Computed values

With r²SCAN+rVV10 shifted to the HSE06 gap, we obtain for orthorhombic Ba1 Mg1 Te2 (Pnma) a computed absorption onset relative to the band gap of 0.78 eV, a lowest photon energy with direct absorption coefficient α_dir ≥ 10 μm⁻¹ of 3.25 eV, a direct contribution to the absorption coefficient at 589 nm of 0.11 per μm and an ideal PCE at 0.5 μm absorber thickness (direct transitions only) of 7.6 %.
With r²SCAN+rVV10, we obtain for monoclinic DyAg(C₂O₄)(SO₄)·H₂O (C2/m) an Ag 4d electron count per atom (filled states) of 9.9, an Ag 4d-band center vs. VBM (occupied states) of -1.28 eV, a Dy 5d electron count per atom (filled states) of 1.2, a Dy 5d-band center vs. VBM (occupied states) of -5.00 eV, a H 1s electron count per atom (filled states) of 0.3 and a H 1s-band center vs. VBM (occupied states) of -7.84 eV.
Calculations on monoclinic Hf1 Mn1 N3 Sr1 (P2₁/m) with r²SCAN yield a mean Sr Bader volume of 18.3 Å^3, a mean Mn Bader volume of 9.8 Å^3, a mean Hf Bader volume of 11.3 Å^3 and a mean N Bader volume of 16.8 Å^3.
With HSE, we obtain for monoclinic Ag1 Ca1 F6 Ni1 (C2/c) a computed E_g of 1.88 eV.
Calculations on Y7AuS5 (Cmcm) with r²SCAN yield a product of resistivity and electron mean free path along the least favourable axis of 34.7 ×10⁻¹⁶ Ω m².
Calculations on orthorhombic Ge3 Sr2 Zn5 (Ibam) with r²SCAN yield an atomic volume of 19.9 Å³ per atom.
With r²SCAN, we obtain for tetragonal Cs1 H5 Rb2 Zn1 (I4/mcm) an atomic volume of 20.8 Å³ per atom.
With r²SCAN+rVV10, we obtain for orthorhombic Te5 V1 (Cmcm) an atomic volume of 31.6 Å³ per atom.
Calculations on monoclinic C₅H₆FN₃O₃ (P2₁/m) with r²SCAN+rVV10 yield a band gap pressure coefficient of -82.7 meV/GPa, a computed band gap volume deformation potential of 1.21 eV, a computed V(∂E_g^dir/∂V) of 0.54 eV and a bulk modulus of 14.6 GPa.
With r²SCAN, we obtain for Ru5RhAl6 (Cmmm) a modulus of rigidity (G) of 120 GPa, a tensile modulus of 305 GPa, a transverse contraction ratio of 0.27, a crystal density of 8.05 g/cm^3, a bulk modulus of 221 GPa and a universal anisotropy index A^U of 0.08.
With r²SCAN+rVV10, we obtain for monoclinic Pt1 S4 Ti1 (P2/m) a computed minimum direct band gap with spin-orbit coupling of 0.77 eV.
Calculations on monoclinic Ag1 Au1 Pt1 (C2/m) with r²SCAN yield a NN Pt–Pt separation of 2.78 Å, a NN Ag–Ag separation of 2.81 Å and a minimum platinum–gold bond distance d_min of 2.81 Å.
With r²SCAN+U shifted to the HSE06 gap, we obtain for NiZrF6 (R-3) a static refractive index n(0) of 1.50, a high-frequency dielectric constant of 2.26, a RI at 589 nm of 1.52, a Δn (long-wavelength limit) of 0.004, a birefringence at a wavelength of 589 nm of 0.004 and an Abbe no. of 64.
With r²SCAN, we obtain for rhombohedral B6 Co12 La1 (R3̄m) a minimum cobalt–boron bond distance d_min of 2.02 Å and a minimum lanthanum–boron bond distance d_min of 3.06 Å.
With r²SCAN, we obtain for tetragonal Al19 Au1 La5 (I4mm) an absorption cross section per particle volume (C_abs/V) for a small sphere immersed in water, 400 to 700 nm of 11 μm²/μm³ and an absorption cross section per particle volume (C_abs/V) for a small sphere immersed in water, 700 to 1350 nm of 4.4 μm²/μm³.
Calculations on cubic Al1 Mn2 Zr1 (Fm3̄m) with r²SCAN yield a computed E_g of 0.00 eV.
With r²SCAN, we obtain for hexagonal Pt3 Si2 Sr1 (P6₃/mmc) a reflectance dip wavelength of 420 nm and a reflectivity at the bottom of the spectral dip of 35 %.
Calculations on monoclinic ordered LaTe₀.₂₅Se₀.₂₅S₀.₅ (P2/m) with r²SCAN+rVV10 yield an interband imaginary permittivity ε″ at 0.5 eV of 82, an interband imaginary permittivity ε″ at 0.75 eV of 40, an interband imaginary permittivity ε″ at 1 eV of 30, an interband imaginary permittivity ε″ at 1.25 eV of 12, an interband imaginary permittivity ε″ at 1.5 eV of 5.8 and an interband imaginary permittivity ε″ at 2 eV of 2.5.
Calculations on La2BiAsO6 (Cmc21) with r²SCAN yield a mean La Bader volume of 19.5 Å^3, a mean Bi Bader volume of 20.3 Å^3, a mean As Bader volume of 16.8 Å^3 and a mean O Bader volume of 15.4 Å^3.
With r²SCAN+rVV10, we obtain for orthorhombic Ac1 Ag1 Pb2 S4 (Cmcm) an E_form of -1.12 eV per atom.
With r²SCAN, we obtain for rhombohedral Au1 Ga1 Pd2 Sc4 (R3̄m) a product of resistivity and electron mean free path along the least favourable axis of 13.2 ×10⁻¹⁶ Ω m².
Calculations on cubic Mn1 O6 Ra2 U1 (Fm3̄m) with r²SCAN+U yield a T_Curie of 35 K, a T_ord (mean field) of 42 K, a paramagnetic Curie–Weiss temperature of 42 K and a bandwidth of spin-wave excitations of 7.8 meV.
With r²SCAN+rVV10, we obtain for monoclinic K2 Np1 Se6 Y2 (C2/m) a m_e* (DOS) of 6.4 m₀, an electron effective density of states (Nc) at 300 K of 4.1e+20 cm⁻³, an energy distance to the next-lowest conduction band with the same spin orientation of 0.00 eV, an effective mass of a hole (m*_h) of 6.9 m₀, a m_dh* of 9.1 m₀ and a hole effective density of states (Nv) at 300 K of 6.9e+20 cm⁻³.
Measurements on NaRhO2 (R-3m) find a band gap of 1.8 eV (298 K, UV-vis diffuse reflectance). Calculations on O3-NaRhO₂ (R3̄m) with HSE yield a computed E_g of 3.22 eV.